How well do first-principles methods describe Pr6N3S4Cl (Pnma)?

Volume
- calculated, DFT-r2SCAN: 23.15 Å³/atom
- lab: 22.11 Å³/atom (293 K, diffraction)